Computed values

When Hf2(CN2)N2 (#164) is calculated with HSE, the theoretical minimum direct band gap is 3.87 eV.

We ran HSE on CsLuHgTe3 (#63) and found that its theoretical minimum direct band gap is 1.67 eV and its theoretical band gap with SOC is 1.41 eV.

When Mg2Sn3O8 (#186) is calculated with HSE, the theoretical minimum direct band gap is 3.96 eV and the theoretical band gap with SOC is 3.96 eV.

When MgAl2O4 (#74) is calculated with HSE, the theoretical minimum direct band gap is 6.38 eV.

When tetragonal BaO2 is calculated with HSE, the theoretical minimum direct band gap is 3.72 eV, the theoretical band gap with SOC is 3.71 eV, the volumetric mass density is 5.66 g/cm^3 and the formation energy ΔE_cp relative to the most competing phases is -205 meV per atom. Experimentally, it has a density of 5.43 g/cm³ (tetragonal).

We ran HSE06+D3 on CuPtSbS2 (#36) and found that its theoretical minimum direct band gap is 1.20 eV, its theoretical band gap with SOC is 0.54 eV, its volumetric mass density is 8.09 g/cm^3 and its formation energy ΔE_cp relative to the most competing phases is -21 meV per atom.

When K2HoWO4(PO4) (#73) is calculated with HSE (remark: 4f levels left out), the theoretical minimum direct band gap is 6.20 eV and the theoretical band gap with SOC is 6.16 eV.

When CuSbS3 (P21/c) is calculated with HSE, the theoretical minimum direct band gap is 1.78 eV.

We ran r²SCAN0 on BaHf7IrO16 (P1) and found that its theoretical minimum direct band gap is 3.83 eV, its volumetric mass density is 9.61 g/cm^3 and its formation energy ΔE_cp relative to the most competing phases is 135 meV per atom.

We ran HSE on ZnSbO3 (R3) and found that its theoretical minimum direct band gap is 2.98 eV.

We ran HSE on Cu4HfTe4 (I-42m) and found that its theoretical minimum direct band gap is 2.29 eV and its theoretical band gap with SOC is 1.93 eV.

We ran r²SCAN+rVV10 on ordered GaSb0.5As0.5 (#122) and found that its theoretical minimum direct band gap is 0.70 eV. Experiment gives GaSb0.5As0.5 (alloy, F-43m) a band gap of 0.81 eV.

We ran HSE on Cd4BeTe5 (#160) and found that its theoretical minimum direct band gap is 1.78 eV and its theoretical band gap with SOC is 1.48 eV.

We ran HSE on K2CuSb (#63) and found that its theoretical minimum direct band gap is 1.97 eV and its theoretical band gap with SOC is 1.75 eV.

When Fe2TiSi (Fm-3m) is calculated with HSE, the theoretical minimum direct band gap is 2.11 eV. Experiment gives Fe2TiSi (full Heusler L2_1, Fm-3m) a band gap of 0.4 eV (film, 300 K, optical absorption).

When chalcostibite-type CuSbSe2 is calculated with HSE, the theoretical minimum direct band gap is 1.30 eV and the theoretical band gap with SOC is 1.16 eV. As measured, it has an optical gap of 1.05 eV (orthorhombic, single crystal, solvothermally grown).

When stannite-type Cu2MgSnS4 is calculated with HSE, the theoretical minimum direct band gap is 1.51 eV. Measurements on it find a band gap of 1.6 eV.

When Mg2InSbN4 (#31) is calculated with r²SCAN, the theoretical minimum direct band gap is 1.54 eV.

When monazite-type LaAsO4 is calculated with HSE, the theoretical minimum direct band gap is 6.51 eV, the theoretical band gap with SOC is 6.41 eV, the volumetric mass density is 5.53 g/cm^3 and the formation energy ΔE_cp relative to the most competing phases is -168 meV per atom.

When orthorhombic CaZrO3 is calculated with r²SCANh, the theoretical minimum direct band gap is 5.47 eV and the volumetric mass density is 4.64 g/cm^3. In the lab, CaZrO3 (Pnma) shows a density of 4.621 g/cm³ (perovskite type, X-ray cell volume).

We ran HSE on FeSb2O6 (#136) and found that its theoretical minimum direct band gap is 0.46 eV, its volumetric mass density is 6.41 g/cm^3 and its formation energy ΔE_cp relative to the most competing phases is -7 meV per atom.

When Pb3Ti2O7 (#139) is calculated with HSE, the theoretical minimum direct band gap is 3.07 eV.

We ran r²SCAN on Ba3Nb2O8 (#15) (non-spin-polarized) and found that its theoretical minimum direct band gap is 5.34 eV.

When AgZnInTe3 (#8) is calculated with HSE, the theoretical minimum direct band gap is 1.01 eV.